{"formula": "BeCdHgSe3", "sg": "P3m1", "xc": "r2SCAN", "formation enthalpy [eV/atom]": -0.5}
{"formula": "Hf3Co6Al2In", "sg": "Immm", "xc": "PBEsol", "atomic volume [Å³ per atom]": 14}
{"formula": "LaAgSi", "sg": "I41md", "case": "-1.2% biaxial strain in the (001) plane", "xc": "r2SCAN", "lowest optical phonon frequency at Γ (imaginary shown as negative) [cm⁻¹]": 72.82}
{"formula": "1T-HfSe2", "sg": "P-3m1", "case": "-0.8% uniaxial strain along [1-100]", "xc": "vdW-DF3-opt1", "remark": "without LO-TO splitting", "highest-frequency Γ mode without LO–TO splitting [cm⁻¹]": 218}
{"formula": "monoclinic Sr2GaTaO6", "sg": "C2/m", "xc": "r2SCAN", "atomic volume [Å³ per atom]": 12, "experiment": "Sr2GaTaO6 (I4/m): volume 12.27 Å³/atom (298 K, diffraction)"}
{"formula": "rhombohedral Cu2Pb3Se2Te3", "sg": "R3m", "xc": "SevenNet-l3i5 (machine-learned potential)", "lowest optical phonon frequency at Γ (imaginary shown as negative) [cm⁻¹]": -37.27}
{"formula": "tetragonal Na2CdOTe", "sg": "P4/mmm", "xc": "SevenNet-0 (machine-learned potential)", "lowest optical phonon frequency at Γ (imaginary shown as negative) [cm⁻¹]": -50.09}
{"formula": "rhombohedral Zr4CN3", "sg": "R-3m", "xc": "vdW-DF3-opt1", "atomic volume [Å³ per atom]": 12}
{"formula": "tetragonal AlB4N5", "sg": "I-4", "case": "+4.5% biaxial strain in the (001) plane", "xc": "PBEsol", "atomic volume [Å³ per atom]": 7}
{"formula": "cubic MgYPd2", "sg": "Fm-3m", "xc": "PBEsol", "single-crystal elastic constant C44 [GPa]": 30.02, "Poisson's ratio ν_H in the Hill approximation": 0.384, "longitudinal wave velocity of the polycrystalline aggregate [km s⁻¹]": 4.259, "aggregate shear-wave velocity V_S [km s⁻¹]": 1.850, "Debye characteristic temperature from elastic data [K]": 235.4}
{"formula": "rhombohedral PbSnSSe", "sg": "R3m", "case": "at 1 GPa", "xc": "CAM-B3LYP", "remark": "doubtful: it relaxed to a cell whose proportions differ from the given one's by over 8%", "computed minimum direct band gap [eV]": 3.120}
{"formula": "monoclinic NbTiSiGe3", "sg": "C2", "xc": "PET-OMAD-S (machine-learned potential)", "lowest optical phonon frequency at Γ (imaginary shown as negative) [cm⁻¹]": 121.4}
{"formula": "LaPdP", "sg": "P-6m2", "xc": "PBEsol", "bulk elastic modulus [GPa]": 114}
{"formula": "Nb3WMo4", "sg": "P4/mmm", "xc": "HSE06", "average DOS within approximately ±0.2 eV of the Fermi level [states/eV per atom]": 0.446}
{"formula": "tetragonal MgNiO2", "sg": "P4/mmm", "xc": "LDA", "average DOS within approximately ±0.4 eV of the Fermi level [states/eV per atom]": 0.417, "highest spin moment of any atom [Bohr magnetons]": 0.000}
{"formula": "YGaCO", "sg": "R-3m", "case": "-4.5% uniaxial strain along [1-100]", "xc": "DD-r²SCANH", "computed minimum direct band gap [eV]": 2.556}